compound; symmetry; case; theory; remark; result; experimental value
Ba2CuO2F; R-3m; ε_biax = -1% in the (0001) plane; RS-DDH; -; calculated smallest valence-to-conduction band gap at the same k-point 4.946 eV; -
Sb4O7; P-1; -; DD-r2SCANH; -; calculated smallest valence-to-conduction band gap at the same k-point 4.502 eV; -
GaB2As3; Imm2; -; DSH; -; calculated smallest valence-to-conduction band gap at the same k-point 1.467 eV; -
Sc2InN3; P-3m1; ε_biax = -2.4% in the (0001) plane; GGA-PBEsol; -; calculated smallest valence-to-conduction band gap at the same k-point 1.844 eV; -
BaCa3Se4; P4/mmm; -; DD-RSH-CAM; -; calculated smallest valence-to-conduction band gap at the same k-point 3.498 eV; -
chalcopyrite CuGaTe2; I-42d; [100] axis strained uniaxially by +3%; DFT-LDA; doubtful: the gap is so narrow that the bands may be crossed or inverted; calculated smallest valence-to-conduction band gap at the same k-point 0.107 eV; CuGaTe2 (I-42d): band gap = 1.24 eV (300 K, p-type)
AlBN2; R3m; [0001] axis strained uniaxially by +0.75%; r²SCAN; -; calculated smallest valence-to-conduction band gap at the same k-point 4.417 eV; -
wurtzite BeS; -; ε_biax = -1% in the (0001) plane; PBEsol+D3; -; calculated smallest valence-to-conduction band gap at the same k-point 5.320 eV; -
HgCd3S2Te2; P3m1; -; HSE; -; "calculated smallest valence-to-conduction band gap at the same k-point 0.512 eV; directional harmonic mean hole mass ⟨1/mh*⟩⁻¹ 0.205 m0"; -
Rb4SeS5; Cm; -; GGA-PBEsol; -; calculated smallest valence-to-conduction band gap at the same k-point 1.170 eV; -
double perovskite Ba2ScNbO6; -; -; DFT-LDA; -; calculated smallest valence-to-conduction band gap at the same k-point 2.720 eV; -
CdGeP2 chalcopyrite; -; -; HISS; -; calculated smallest valence-to-conduction band gap at the same k-point 2.246 eV; band gap = 1.8 eV
CsAu2RhCl6; R-3; -; HSE; -; calculated smallest valence-to-conduction band gap at the same k-point 2.748 eV; -
Sb5AlN3P3; P3m1; -; sX-LDA; doubtful: the gap is so narrow that the bands may be crossed or inverted; calculated smallest valence-to-conduction band gap at the same k-point 0.577 eV; -
CuInC4N4; P-43m; -; r²SCAN; -; calculated smallest valence-to-conduction band gap at the same k-point 3.441 eV; -
CaAl2Te4; P4/nbm; ε_biax = -1% in the (001) plane; ωB97X; -; calculated smallest valence-to-conduction band gap at the same k-point 6.289 eV; -
AgC2N3; Pnma; uniaxially strained by -3% along [001], zero transverse strain; GW (G0W0 from PBE); -; calculated smallest valence-to-conduction band gap at the same k-point 5.545 eV; -
WAlO4; C2/m; -; r2SCAN-L; -; calculated smallest valence-to-conduction band gap at the same k-point 1.356 eV; -
Cs2K2OIBr; I4mm; same cell size and shape as Cs2Rb2OIBr; evGW0@PBEsol; -; calculated smallest valence-to-conduction band gap at the same k-point 3.070 eV; -
KHSe; I4mm; -; HSE; -; calculated smallest valence-to-conduction band gap at the same k-point 3.419 eV; -
MgS2; Pa-3; ε_biax = -2% in the (001) plane; HSE; -; calculated smallest valence-to-conduction band gap at the same k-point 3.661 eV; -
Cs2ZnF4; I4/mmm; -; SCAN+rVV10; -; calculated smallest valence-to-conduction band gap at the same k-point 6.414 eV; -
Sn2PtS4Se2; C2/m; ε_biax = -0.5% in the (100) plane; evGW@r2SCAN; -; calculated smallest valence-to-conduction band gap at the same k-point 2.232 eV; -
BaPbF6; R-3; +4.5% shear deformation between [1-100] and [0001]; WC; -; calculated smallest valence-to-conduction band gap at the same k-point 3.410 eV; -
Ca4GeSe5; I4; -; HSE; -; "calculated smallest valence-to-conduction band gap at the same k-point 2.958 eV; directional harmonic mean hole mass ⟨1/mh*⟩⁻¹ 0.652 m0"; -
AlB3Sb2As2; Cm; -; HSE; -; calculated smallest valence-to-conduction band gap at the same k-point 0.577 eV; -
CsYHgBr6; P312; P = 1 GPa; HSE; -; calculated smallest valence-to-conduction band gap at the same k-point 3.179 eV; -
BeCd3S2Se2; R3m; ε_biax = +1% in the (10-10) plane; GW (G0W0 from r2SCAN); -; calculated smallest valence-to-conduction band gap at the same k-point 1.817 eV; -
In3Ga2As5; R3m; +1.5% biaxial strain in the (0001) plane; HSE; -; calculated smallest valence-to-conduction band gap at the same k-point 0.366 eV; -
NaRhSe2; R-3m; -; GGA-PBEsol; -; calculated smallest valence-to-conduction band gap at the same k-point 0.690 eV; -
BaCaZnBi2; Cmc21; -; r²SCAN; -; calculated smallest valence-to-conduction band gap at the same k-point 0.418 eV; -
SnS; P63mc; -; HSE; -; calculated smallest valence-to-conduction band gap at the same k-point 0.796 eV; SnS (orthorhombic puckered-layer (Pmcn), Pnma): smallest direct gap = 1.28 eV (300 K, polarized reflection/transmission)